DFT results

Crystal & Space group & Method & Volume per atom [A^3/atom] & lab value \\
\hline
trigonal BaSr2O3 (barium strontium oxide) & P-3m1, trigonal & PET-OMat-S (machine-learned potential) & 19 & - \\
tetragonal GeS2 & I-42d, tetragonal & TM & 23 & volume 22.88 Å³/atom (diffraction) \\
epsilon-Hf3N2 & - & DFT-LDA & 13 & - \\
rhombohedral MgCd3SeS3 & R3m, rhombohedral & DFT (PBEsol) & 25 & - \\